yttrium germanide (Y5Ge3) in P63/mcm, Al replacing Ge, 1 in 12 by PBEsol -> density of states N(E) averaged over approximately EF ± 0.4 eV 0.675 states/eV per atom
Ga4PAs2Sb in Amm2, neutral Ga vacancy (next to 2 As, 1 P and 1 Sb), 32-atom cell by r2SCAN -> theoretical energy separation between the highest filled and lowest empty states 0.000 eV
CsSnS3, (110) film, about 7 Å thick, with O for the outermost S by PBEsol -> avg. NN distance rNN 2.380 Å, distance between the outermost atomic planes 4.950 Å, nearest-neighbour distance from a substitution site to the rest of the slab 2.016 Å
WSi2C3 in Imm2, (100) surface, 6.1 Å film by optB88-vdW (remark: doubtful: it includes the strain energy of another functional's geometry) -> surface energy γ 2.12 J m⁻²
intermetallic YZn3(001) slab in Pnma, 5.0 Å film by r2SCAN -> density of states N(E) averaged over approximately EF ± 0.2 eV 0.816 states/eV per atom
Ni4Te3SO4 in I4mm by PBEsol -> density of states N(E) averaged over approximately EF ± 0.4 eV 0.649 states/eV per atom, spin polarization near EF -13.33 %, maximum atom-resolved spin moment 0.934 Bohr magnetons
Si2GeN4 in P21/m, neutral N vacancy (site 2 of 4), 28-atom cell by r2SCAN (remark: doubtful) -> total magnetization of the cell 0.354 Bohr magnetons, maximum atom-resolved spin moment 0.077 Bohr magnetons
tetragonal SiS2 in I-42d, Cu substituting for Si, 1 in 8 by r2SCAN -> length of lattice vector a 5.604 Å, unit-cell parameter c 8.493 Å, mean dopant–neighbour distance over the 4 closest atoms 2.213 Å, atomic volume change ΔΩ/Ω0 -0.234 %
cesium gallium bromide (CsGaBr4) in Pnma, (100)-oriented surface, 6.1 Å film by r2SCAN -> theoretical energy band gap 4.49 eV
intermetallic Hf3Co2Cu in P4/mmm, Cd replacing Cu, 1 in 4 by PBEsol (remark: doubtful: the cells may be in different spin or electronic states, so their differences needn't come from the stated change) -> substitutional energy 0.79 eV
intermetallic Nb2Co3Ag(010) slab in Ama2, 8.3 Å film by r2SCAN -> avg. NN distance rNN 2.399 Å, z_max − z_min of the slab's atomic positions 7.064 Å, shortest interatomic distance 2.306 Å
ZrTiO4 in P-421m, (100) surface, 9.4 Å film by PBEsol -> theoretical smallest direct gap 2.987 eV; vs measured: bulk ZrTiO4 (alloy, Pbcn): band gap 3.65 eV (diffuse reflectance at room temperature)
intermetallic Ag2In3Sn3 in C222 by WC -> theoretical energy band gap 0.00 eV
fergusonite YNbO4 in C2/c, Te replacing Nb, 1 in 8 by PBEsol -> total magnetization of the cell 1 Bohr magnetons, maximum atom-resolved spin moment 0.164 Bohr magnetons
KHI2 in I4/mcm by vdW-DF-cx -> ΔEf -1.15 eV/atom
calcium platinum nitride (CaPtN) in P42/mmc, neutral N vacancy, 24-atom cell, from the pure elements by LDA (remark: doubtful: it includes the strain energy of another functional's geometry) -> E_f 2.68 eV